Computed values

| Compound | Symmetry | Case | observed | Functional | Remark | Result |
|---|---|---|---|---|---|---|
| YGe64 | P-43m | (100) surface | - | r²SCAN | - | surface energy σ 0.96 J/m^2 |
| In₂Ir₄SrGe₄ | No. 121 | - | - | r²SCAN | - | mass density 10.81 g/cc; energy relative to competing phases -55 meV atom⁻¹; atomization energy per atom 5.15 eV per atom |
| Ga8SbAs7 | F-43m | (111) surface | - | r²SCAN+rVV10 | may be polar | surface energy σ 1.11 J/m^2 |
| Cd₃As₂ (cadmium arsenide) | No. 206 | - | Cd3As2 (I41/acd): optical gap 0.08 eV (5 K, infrared reflectivity) | r²SCAN+rVV10 | - | calculated VBM–CBM gap 0.00 eV |
| Pr₂NBr₂Cl | No. 72 | - | - | r²SCAN+rVV10 | 4f moments left out | magnetic moment per atom 0.00 Bohr magnetons per atom |
| InTi₃C₂ | No. 194 | - | - | GGA-PBEsol | - | mass density 5.98 g/cc; energy relative to competing phases -14 meV atom⁻¹; DOS at the Fermi level 0.29 per eV per atom |
| LaAsS | No. 62 | - | - | G0W0 with spin-orbit coupling | - | calculated VBM–CBM gap 0.69 eV |
| ordered Cd₀.₅Zn₀.₅Se | No. 115 | - | - | r²SCAN | - | magnetic moment per atom 0.00 Bohr magnetons per atom |